Computed values

## BaFe2S3 (Cmcm)
PET-OMat-S (machine-learned potential) results
volume: 21.0 Å³/atom
experimental value: volume = 21.70 Å³/atom (diffraction)

## InAlPSb (P3m1)
DFT (PBEsol) results
volume: 27.2 Å³/atom

## Li2Al2Se3S (Pm)
MACE-MPA-0 (machine-learned potential) results
volume: 22.9 Å³/atom

## SnGeSi8C10 (Pm)
DFT (PBEsol) results
volume: 11.1 Å³/atom